Q: What does MACE-MPA-0 (machine-learned potential) give for Ti2HfCN2 (I4/mmm)?
A: The shear modulus (Hill average) is 181.4 GPa, the Young's modulus (Hill average) is 444.8 GPa, the elastic constant C11 is 512.1 GPa, the elastic constant C12 is 170.3 GPa, the elastic constant C13 is 122.3 GPa and the elastic constant C33 is 578.1 GPa.

Q: What does Stillinger-Weber (force field) give for zinc-blende CdSe (F-43m)?
A: The shear modulus (Hill average) is 31.25 GPa, the Young's modulus (Hill average) is 78.48 GPa, the elastic constant C11 is 87.50 GPa, the elastic constant C12 is 36.53 GPa, the elastic constant C44 is 35.82 GPa and the Poisson's ratio (Hill average) is 0.256.
In experiments on CdSe (F-43m), the Young's modulus is 53 GPa (film, on GaSb (211)B substrate, nanoindentation). In experiments on CdSe (P63mc), the shear modulus is 15.3 GPa and the Poisson's ratio is 0.37.

Q: What does EAM (force field) give for Fe3Au5 (P2/m)?
A: The shear modulus (Hill average) is 43.97 GPa, the Young's modulus (Hill average) is 121.1 GPa and the highest zone-centre vibration of the computed cell is 193.5 cm⁻¹.

Q: What does PET-OMat-S (machine-learned potential) give for CrTaO4 (Cmmm, no. 65)?
A: The shear modulus (Hill average) is 90.66 GPa, the Young's modulus (Hill average) is 236.9 GPa, the Poisson's ratio (Hill average) is 0.306, the longitudinal speed of sound in a polycrystal is 6.677 km/s, the transverse speed of sound in a polycrystal is 3.529 km/s and the elastic Debye temperature is 523.5 K.
In experiments on CrTaO4 (alloy, P42/mnm), the shear modulus is 107 GPa and the Young's modulus is 268 GPa.

Q: What does EAM (force field) give for Fe2Co2PtNi7 (Pmm2)?
A: The shear modulus (Hill average) is 65.75 GPa and the Young's modulus (Hill average) is 175.0 GPa.

Q: What does PET-OMat-S+D3(BJ) (machine-learned potential) give for Sn3SiC4 (P-43m, no. 215)?
A: The shear modulus (Hill average) is 100.9 GPa, the Young's modulus (Hill average) is 247.0 GPa, the highest zone-centre vibration of the computed cell is 680.6 cm⁻¹, the energy of mixing from SiC and SnC in the F-43m structure is 66.13 meV/atom, the Poisson's ratio (Hill average) is 0.224 and the Vickers hardness (empirical estimate) is 15.23 GPa.

Task: estimate the PET-OMat-S (machine-learned potential) result for Ni6Cd2HgPb3 (P-6m2, no. 187).
Answer: shear modulus (Hill average) 39.03 GPa, Young's modulus (Hill average) 102.9 GPa, elastic constant C11 158.8 GPa, elastic constant C12 75.17 GPa, elastic constant C13 55.85 GPa and elastic constant C33 157.6 GPa

Task: estimate the PET-MAD-S 1.6 (machine-learned potential) result for Cs2HF (R-3m, no. 166).
Answer: shear modulus (Hill average) 8.84 GPa, Young's modulus (Hill average) 22.22 GPa, elastic constant C11 26.07 GPa, elastic constant C12 7.89 GPa, elastic constant C13 11.75 GPa and elastic constant C33 22.36 GPa

Task: estimate the DFT-PBEsol result for FeAs4 (C2/c, no. 15).
Answer: shear modulus (Hill average) 76.20 GPa, Young's modulus (Hill average) 186.5 GPa, Poisson's ratio (Hill average) 0.224, longitudinal speed of sound in a polycrystal 5.691 km/s and transverse speed of sound in a polycrystal 3.396 km/s

Q: What does DFT (r2SCAN) give for Si?
A: The shear modulus (Hill average) is 69.28 GPa, the Young's modulus (Hill average) is 168.0 GPa, the elastic constant C11 is 168.6 GPa, the elastic constant C12 is 61.85 GPa, the elastic constant C44 is 82.47 GPa and the Poisson's ratio (Hill average) is 0.213.
Experimentally, it has a shear modulus of 66.5 GPa, a Young's modulus of 179 GPa (diamond cubic, 298 K), a C11 of 166 GPa (diamond, single crystal, pure), a C12 of 63.9 GPa (diamond, 300 K), a C44 of 80 GPa (single crystal, 300 K) and a Poisson's ratio of 0.28 (cubic).

Q: What does MACE-MPA-0 (machine-learned potential) give for CoNiAl2 (Cmcm, no. 63)?
A: The shear modulus (Hill average) is 85.02 GPa and the Young's modulus (Hill average) is 219.9 GPa.

Q: What does PET-OMAD-S (machine-learned potential) give for Ti3TaAl8 (Cm)?
A: The shear modulus (Hill average) is 73.89 GPa and the Young's modulus (Hill average) is 181.4 GPa.

Q: What does MACE-MPA-0 (machine-learned potential) give for HfMoCN (P3m1, no. 156)?
A: The shear modulus (Hill average) is 94.59 GPa, the Young's modulus (Hill average) is 253.0 GPa, the elastic constant C11 is 432.1 GPa, the elastic constant C12 is 162.9 GPa, the elastic constant C13 is 142.3 GPa and the elastic constant C33 is 585.9 GPa.

Task: estimate the PET-OMat-S (machine-learned potential) result for Ta3NbW2C6 (P-62m, no. 189).
Answer: shear modulus (Hill average) 168.5 GPa, Young's modulus (Hill average) 427.0 GPa, highest zone-centre vibration of the computed cell 700.1 cm⁻¹, energy of mixing from TaNbC2 and TaWC2 in the P-6m2 structure 4.401 meV/atom, Poisson's ratio (Hill average) 0.267 and longitudinal speed of sound in a polycrystal 6.330 km/s

Q: What does GFN1-xTB (tight binding) give for Sn3Si5Ge4 (P31m, no. 157)?
A: The shear modulus (Hill average) is 27.09 GPa, the Young's modulus (Hill average) is 71.62 GPa, the highest zone-centre vibration of the computed cell is 370.4 cm⁻¹, the energy of mixing from SnGe3 and SnSi3 in the P3m1 structure is -52.67 meV/atom, the Poisson's ratio (Hill average) is 0.322 and the Vickers hardness (empirical estimate) is 4.091 GPa.

Task: estimate the SevenNet-l3i5+D3(BJ) (machine-learned potential) result for Sb4Se3Te3 (C2/m, no. 12).
Answer: shear modulus (Hill average) 16.29 GPa, Young's modulus (Hill average) 42.18 GPa, Poisson's ratio (Hill average) 0.294, longitudinal speed of sound in a polycrystal 2.957 km/s, transverse speed of sound in a polycrystal 1.597 km/s and elastic Debye temperature 173.2 K

Task: estimate the DFT-PBE result for HfGeN2O (Cc, no. 9).
Answer: shear modulus (Hill average) 32.65 GPa, Young's modulus (Hill average) 87.45 GPa, Poisson's ratio (Hill average) 0.339, longitudinal speed of sound in a polycrystal 4.892 km/s and transverse speed of sound in a polycrystal 2.412 km/s

Task: estimate the PET-OMAD-S (machine-learned potential) result for SnGe5N8 (Pm, no. 6).
Answer: shear modulus (Hill average) 50.89 GPa, Young's modulus (Hill average) 135.7 GPa, highest zone-centre vibration of the computed cell 902.3 cm⁻¹ and energy of mixing from Sn3N4 and Ge3N4 in the P63/m structure 36.39 meV/atom

Q: What does PET-OMAD-S (machine-learned potential) give for HfZr3N4 (Pm-3m, no. 221)?
A: The shear modulus (Hill average) is 141.2 GPa, the Young's modulus (Hill average) is 356.3 GPa, the highest zone-centre vibration of the computed cell is 513.9 cm⁻¹, the energy of mixing from HfN and ZrN in the Fm-3m structure is -0.652 meV/atom, the Poisson's ratio (Hill average) is 0.261 and the longitudinal speed of sound in a polycrystal is 6.954 km/s.

Q: What does DFT-PBEsol give for Hg2As3I (C2/c, no. 15)?
A: The shear modulus (Hill average) is 18.08 GPa, the Young's modulus (Hill average) is 47.53 GPa, the Poisson's ratio (Hill average) is 0.314, the longitudinal speed of sound in a polycrystal is 2.939 km/s and the transverse speed of sound in a polycrystal is 1.530 km/s.

Task: estimate the MACE-MPA-0+D3(BJ) (machine-learned potential) result for YSc2N3 (Immm, no. 71).
Answer: shear modulus (Hill average) 147.8 GPa, Young's modulus (Hill average) 350.2 GPa, Poisson's ratio (Hill average) 0.184, longitudinal speed of sound in a polycrystal 8.800 km/s, transverse speed of sound in a polycrystal 5.474 km/s and elastic Debye temperature 776.3 K

Task: estimate the DFT (r2SCAN) result for KNaSe (F-43m, no. 216).
Answer: shear modulus (Hill average) 7.61 GPa and Young's modulus (Hill average) 20.33 GPa

Task: estimate the Stillinger-Weber (force field) result for CdHgZnTe3 (P3m1, no. 156).
Answer: shear modulus (Hill average) 17.92 GPa, Young's modulus (Hill average) 47.63 GPa, elastic constant C11 76.83 GPa, elastic constant C12 35.69 GPa, elastic constant C13 30.87 GPa and elastic constant C33 70.67 GPa

Q: What does DFT-PBEsol give for 2H-GaP?
A: The shear modulus (Hill average) is 52.40 GPa, the Young's modulus (Hill average) is 130.3 GPa, the elastic constant C11 is 161.3 GPa, the elastic constant C12 is 53.76 GPa, the elastic constant C13 is 36.02 GPa and the elastic constant C33 is 188.6 GPa.
As measured, GaP (F-43m) has a shear modulus of 56.5 GPa and a Young's modulus of 140 GPa.